crystal, space group, system, method, remark, result, expt.
orthorhombic intermetallic Ru3Pt, Imm2, -, LDA, -, electronic DOS in a window of about ±0.2 eV centered on the Fermi energy 1.057 states/eV per atom; average Fermi velocity 3.983 10⁵ m/s, -
cubic intermetallic LiAg2Ga, Fm-3m, -, GGA-PBEsol, -, electronic DOS in a window of about ±0.2 eV centered on the Fermi energy 0.267 states/eV per atom; average Fermi velocity 12.34 10⁵ m/s; Hill-averaged shear modulus GH 31.54 GPa; aggregate Young's modulus Y (VRH) 84.18 GPa; elastic stiffness coefficient c11 100.8 GPa; elastic stiffness coefficient c12 76.90 GPa, -
GeReSe4, P3m1, at 0.5 GPa, LDA, -, electronic DOS in a window of about ±0.2 eV centered on the Fermi energy 0.677 states/eV per atom; electron spin polarization in an energy window around EF 42.56 %; largest on-site spin moment 0.564 μB, -
tetragonal ruthenium cobalt titanium silicide (RuCoTiSi6), I4mm, -, GGA-PBEsol, -, electronic DOS in a window of about ±0.2 eV centered on the Fermi energy 0.442 states/eV per atom, -
orthorhombic Cd3PSb, Pmm2, +1% equibiaxial strain in (001), GGA-PBEsol, -, electronic DOS in a window of about ±0.2 eV centered on the Fermi energy 0.187 states/eV per atom; elastic strain energy 0.951 meV per atom; mean in-plane stress (negative in compression) 0.689 GPa, -
PbCuO2, P4/nmm, -, SCAN, -, electronic DOS in a window of about ±0.2 eV centered on the Fermi energy 0.244 states/eV per atom, -
NiW2, Fm-3m, -, GGA-PBE, -, electronic DOS in a window of about ±0.2 eV centered on the Fermi energy 1.252 states/eV per atom; average Fermi velocity 3.528 10⁵ m/s, -
Si2GeSn, P3m1, +0.5% uniaxial strain along [0001], GGA-PBEsol, -, electronic DOS in a window of about ±0.2 eV centered on the Fermi energy 0.099 states/eV per atom, -
trigonal Mn2O5Sb2, P-3m1, -, SCAN, doubtful, electronic DOS in a window of about ±0.2 eV centered on the Fermi energy 0.050 states/eV per atom; electron spin polarization in an energy window around EF 83.37 %, -
tetragonal potassium titanium oxide (KTiO3), P4mm, -, GGA-PBE, -, electronic DOS in a window of about ±0.2 eV centered on the Fermi energy 0.535 states/eV per atom, -
orthorhombic ordered Si2.5Ge0.5C2, Imm2, -2.25% equibiaxial strain in (001), GGA-PBEsol, -, electronic DOS in a window of about ±0.2 eV centered on the Fermi energy 0.105 states/eV per atom; elastic strain energy 13.85 meV per atom; mean in-plane stress (negative in compression) -7.957 GPa, -
Nb2SC MAX phase, P63/mmc, -, LAK, -, electronic DOS in a window of about ±0.2 eV centered on the Fermi energy 0.384 states/eV per atom, -
tetragonal intermetallic Ti2CuAl, P4/mmm, +1% equibiaxial strain in (001), r²SCAN, -, electronic DOS in a window of about ±0.2 eV centered on the Fermi energy 0.937 states/eV per atom, -
tetragonal ordered Ba0.5Sr0.5GeO3, P4/mmm, -, GGA-PBEsol, -, electronic DOS in a window of about ±0.2 eV centered on the Fermi energy 0.023 states/eV per atom, -
tetragonal BrHf2PSi2, P4mm, -, r²SCAN+SOC, doubtful, electronic DOS in a window of about ±0.2 eV centered on the Fermi energy 0.121 states/eV per atom, -
monoclinic NbPtSe2Te2, P2/m, -, r²SCAN+rVV10, -, electronic DOS in a window of about ±0.2 eV centered on the Fermi energy 0.665 states/eV per atom, -
hexagonal lanthanum nickel silicide (LaNi2Si3), P6/mmm, +0.8% equibiaxial strain in (0001), GGA-PBE, -, electronic DOS in a window of about ±0.2 eV centered on the Fermi energy 0.473 states/eV per atom, -
rhombohedral zirconium molybdenum carbide (ZrMoC2), R-3m, cell parameters taken from ZrNbC2, GGA-PBE, -, electronic DOS in a window of about ±0.2 eV centered on the Fermi energy 0.343 states/eV per atom; average Fermi velocity 4.676 10⁵ m/s, -
tetragonal calcium mercury antimonide (CaHg2Sb2), I4/mmm, -, LDA, doubtful: it relaxed to a cell whose proportions differ from the given one's by over 8%, electronic DOS in a window of about ±0.2 eV centered on the Fermi energy 0.490 states/eV per atom, -
hexagonal hafnium molybdenum nitride (HfMoN2), P-6m2, -, optB88-vdW, -, electronic DOS in a window of about ±0.2 eV centered on the Fermi energy 0.647 states/eV per atom, -
tetragonal zirconium copper silicide (ZrCuSi2), P4/nmm, -, GGA-PBE, -, electronic DOS in a window of about ±0.2 eV centered on the Fermi energy 0.389 states/eV per atom, -
monoclinic ordered Hf0.5Zr0.5SeTe, Pm, uniaxial [010] strain of +2%, PBE+D3(BJ), -, electronic DOS in a window of about ±0.2 eV centered on the Fermi energy 0.188 states/eV per atom; elastic strain energy 2.524 meV per atom; uniaxial tensile stress (negative in compression) 1.571 GPa, -
orthorhombic hafnium silicide (HfSi2), Fddd, -, r²SCAN, -, electronic DOS in a window of about ±0.2 eV centered on the Fermi energy 0.286 states/eV per atom; melting temperature Tm 1649 K, HfSi2 (Cmcm): melting point = 1545 °C
trigonal intermetallic Ag2CuSn, P3m1, -, LDA, -, electronic DOS in a window of about ±0.2 eV centered on the Fermi energy 0.328 states/eV per atom, -
Ni4SiGe3, Pm, +1.6% biaxial strain in the (010) plane, GGA-PBE, -, electronic DOS in a window of about ±0.2 eV centered on the Fermi energy 0.343 states/eV per atom; mean in-plane stress (negative in compression) 1.874 GPa, -
orthorhombic intermetallic FePtPdNi, Pmmm, -, GGA-PBEsol, -, electronic DOS in a window of about ±0.2 eV centered on the Fermi energy 0.886 states/eV per atom; average Fermi velocity 3.210 10⁵ m/s; electron spin polarization in an energy window around EF -53.87 %; largest on-site spin moment 3.124 μB, -
tetragonal intermetallic TiCoNiGa, P4mm, -, r²SCAN, -, electronic DOS in a window of about ±0.2 eV centered on the Fermi energy 0.424 states/eV per atom; average Fermi velocity 4.012 10⁵ m/s; electron spin polarization in an energy window around EF 26.81 %; largest on-site spin moment 1.297 μB, -
tetragonal intermetallic Ni5Hg4Ga, P4/m, -, GGA-PBEsol, -, electronic DOS in a window of about ±0.2 eV centered on the Fermi energy 0.613 states/eV per atom, -
L10 FePd, P4/mmm, -, WC, -, electronic DOS in a window of about ±0.2 eV centered on the Fermi energy 0.630 states/eV per atom; average Fermi velocity 4.841 10⁵ m/s; electron spin polarization in an energy window around EF -56.14 %; largest on-site spin moment 2.884 μB, "ordered moment = 3.01 μB (for Fe, extrapolated from room temperature to 0 K, by neutron diffraction)"
δ′-NbN, P63/mmc, started as P63/mmc, GGA-PBE, -, electronic DOS in a window of about ±0.2 eV centered on the Fermi energy 0.205 states/eV per atom; average Fermi velocity 4.490 10⁵ m/s; Hill-averaged shear modulus GH 201.2 GPa; aggregate Young's modulus Y (VRH) 498.0 GPa; elastic stiffness coefficient c11 587.9 GPa; elastic stiffness coefficient c12 201.0 GPa, "NbN (hexagonal epsilon-NbN, P63/mmc): shear modulus = 200.5 GPa (ceramic, 300 K, ultrasonic interferometry); NbN (hexagonal): Young's modulus = 480 GPa"
BrOV, -, sheet, optB86b-vdW+U, "doubtful: the run may have ended in a false, metastable or unconverged electronic or spin state", electronic DOS in a window of about ±0.2 eV centered on the Fermi energy 0.684 states/eV per atom; electron spin polarization in an energy window around EF 100 %; largest on-site spin moment 1.989 μB, -
orthorhombic intermetallic TaMo, Cmmm, -, PW91, -, electronic DOS in a window of about ±0.2 eV centered on the Fermi energy 0.717 states/eV per atom; average Fermi velocity 6.533 10⁵ m/s, -